DFT results

CsPSSe2 (space group Immm) by r2SCAN meta-GGA => calculated electronic band gap 1.63 eV
La3Sb2S (space group P-3m1), neutral sulfur-on-antimony antisite, 24-atom cell by r2SCAN meta-GGA => DOS within ~0.4 eV of E_F 0.373 states/eV per atom
SnSiBi2Te6 (space group P31m) by DFT-LDA (remark: doubtful: it includes the strain energy of another functional's geometry) => formation energy from the elements -0.11 eV atom⁻¹
Ga4NbVP2O16 (space group I-4) by r2SCAN meta-GGA (remark: doubtful) => average electron effective mass 7.44 m₀
NbAu4 (space group I4/m) by WC (remark: doubtful: the average over energy may be far from the value at the Fermi level itself, and can even change the other way) => DOS within ~0.4 eV of E_F 0.771 states/eV per atom
Hf2ZnIn (space group P4/mmm) by r2SCAN meta-GGA (remark: doubtful) => mean Fermi speed 3.123 10⁵ m/s
CsTlCu2Cl4 (100) (space group I222), 18.4 Å film by r2SCAN meta-GGA => electron affinity 2.55 eV
K2HgTe2 (space group C2/m) by PBEsol+D3(BJ) (remark: doubtful: it includes the strain energy of another functional's geometry) => formation energy from the elements -0.59 eV atom⁻¹
USbSe (space group P4/nmm) by HSEsol => net magnetization 0.97 μB per atom; vs experiment: saturation moment per atom 0.56 μB (5 K, spontaneous moment from easy-axis magnetisation)
Nb6IrSn (space group Pm-3) by vdW-DF3-opt2 => DOS within ~0.4 eV of E_F 1.074 states/eV per atom
VRhSb (space group F-43m) by r2SCAN meta-GGA => DOS within ~0.2 eV of E_F 0.686 states/eV per atom, mean Fermi speed 1.970 10⁵ m/s, DOS spin polarization near E_F 99.30 %, maximum local spin moment 1.266 μB
Ba2OsHO6 (space group Cm) by DFT (PBEsol) (remark: not the ground state; doubtful: the moment doesn't fit the electron count, so bands are partly filled on this k-mesh) => calculated largest spacing between adjacent energy levels near the Fermi level 1.224 eV, calculated energy gap between occupied and unoccupied states 0.000 eV
Tl4InBr5 (space group I4/m), (110) surface, 14.6 Å film by DFT (PBEsol) => E_surf 0.11 J/m^2
gallium monoxide (001) (space group P41212), 9.0 Å film by HSE06 hybrid DFT => calculated electronic band gap 0.00 eV
Ca2Cu3ZnGa4 (space group P-4m2) by r²SCAN+D3(BJ)-ATM+SOC => DOS within ~0.4 eV of E_F 0.375 states/eV per atom
Sc6Ru3Ir2 (space group Immm) by HSE06 hybrid DFT => average volume per atom 17.6 Å³ per atom
Y3Pd2 (space group R-3), zirconium-for-yttrium substitution (10-fold site), 1 in 18 by MACE-MPA-0 (machine-learned potential) => substitution energy 0.66 eV
zirconia (010) (space group C2/m), 10.4 Å film by HSE06 hybrid DFT => E_surf 1.51 J/m^2; vs experiment: ZrO2 (monoclinic, P21/c): mean surface energy 2.9 J/m² (surface enthalpy, hydrated surface, averaged over facets, calorimetry on nanoparticles)
CoNbGe2 (100) (space group P4/nmm), 3.7 Å film by HSE06 hybrid DFT (remark: doubtful: it includes the strain energy of another functional's geometry) => E_surf 1.82 J/m^2
Hf2CuGe (100) (space group P21/m), 9.9 Å film by HSE06 hybrid DFT => DOS within ~0.2 eV of E_F 0.373 states/eV per atom
Sc2Ti2Ir3 (space group C2/m) by DFT (PBEsol) => DOS within ~0.4 eV of E_F 0.483 states/eV per atom
Pt9AlSn2 (space group P4/mmm), neutral Al-on-Sn antisite, 24-atom cell by DFT (PBEsol) => DOS within ~0.4 eV of E_F 0.468 states/eV per atom
ilmenite NiTiO3 (space group R-3) by r²SCAN+rVV10 (remark: not the ground state) => maximum local spin moment 1.653 μB; vs experiment: ordered moment 2.25 μB (ilmenite, for Ni)
Mg2PtS4 (space group Imma) by v2-sregTM (remark: doubtful: the gap is so narrow that the bands may be inverted) => average electron effective mass 0.38 m₀